Computed values

(11-20) wurtzite aluminum antimonide surface, slab thickness = 6.5 Å by HSE06@PBE -> calculated Eg 1.18 eV [measured: bulk AlSb (sphalerite, F-43m): band gap = 1.6 eV (298 K)]
ordered Si0.5Ge0.5 [P3m1] by LDA -> calculated Eg 0.47 eV [measured: Si0.5Ge0.5 (alloy, amorphous): optical gap = 1.43 eV (film, hydrogenated a-Si,Ge:H, about 50 at.% Ge, magnetron sputtered, Tauc plot)]
(11-20) ordered CdS0.5Se0.5 surface [R3m], slab thickness = 4.2 Å by HSE06@PBE -> calculated Eg 2.85 eV
cubic cesium lead chloride [Pm-3m] by HSE06@PBE -> calculated Eg 2.53 eV
MnSTe [Pca21], (100) surface, 5.9 Å film by PBE -> calculated Eg 0.00 eV
vacancy-ordered double perovskite Rb2TiCl6 [Fm-3m] by WC -> calculated Eg 2.09 eV
Sn3PtS3Se3Te2 [Pm] by PBEsol -> calculated Eg 0.00 eV
SiGe3 [P-4m2] by PBEsol0 -> calculated Eg 1.47 eV
(100) ZrCuInBi surface [P4/nmm], slab thickness = 6.3 Å by optB88-vdW -> calculated Eg 0.00 eV
(11-20) K4ZnAs2 surface [R-3m], slab thickness = 14.2 Å by PBE0@PBE -> calculated Eg 1.65 eV
TiSnTe2Se2, atomically thin sheet by PBEsol -> calculated Eg 0.00 eV
cesium iodide (CsI), (110)-oriented slab, approximately 10 Å thick by PBE -> calculated Eg 3.27 eV
(0001) hexagonal germanium dioxide surface, slab thickness = 9.5 Å by PBE0@PBE -> calculated Eg 6.21 eV [measured: bulk GeO2 (hexagonal, quartz type, P3121): band gap = 6.6 eV]
ordered Mg0.375Zn0.25Cd0.375S [Pm] by HSE06 -> calculated Eg 3.18 eV
ordered Cs2Na0.5Li0.5GaCl6 [R3m] by r²SCAN+D3(BJ) -> calculated Eg 3.82 eV
HfTaNbC3 [Imm2] by r²SCAN -> calculated Eg 0.00 eV
ordered GaP0.8As0.2 [Imm2] by HSE06@PBE -> calculated Eg 2.07 eV [measured: GaP0.8As0.2 (alloy, F-43m): band gap = 2.2 eV (300 K)]
lonsdaleite (C) [P63/mmc], (0001) surface, 6.2 Å film, hydrogen-capped by LDA -> calculated Eg 2.63 eV [measured: bulk C (diamond): band gap = 5.47 eV (near room temperature)]
gallium phosphide (GaP) [R-3m] by GLLB-SC -> calculated Eg 1.44 eV [measured: GaP (zinc blende, F-43m): band gap = 2.34 eV (10 K)]
Zr2SnPtS8 [C2/m], atomically thin sheet, 2-layer-thick film by PBE+D3(BJ) -> calculated Eg 1.15 eV
MoGeSi [I4mm], (100) surface, 11.5 Å film by PBE -> calculated Eg 0.00 eV
half-Heusler LiZnAs [F-43m] by HSE06 -> calculated Eg 1.45 eV [measured: band gap = 1.51 eV]
ordered Sb2S1.5Te1.5 [Cm], atomically thin sheet, 2-layer-thick film by HSE06@PBE -> calculated Eg 0.66 eV
Ga2AlN3 [P3m1], (11-20) surface, 6.3 Å film by HSE06@PBE -> calculated Eg 3.17 eV [measured: Ga2AlN3 (alloy, P63mc): band gap = 4.09 eV (film, photoluminescence peak)]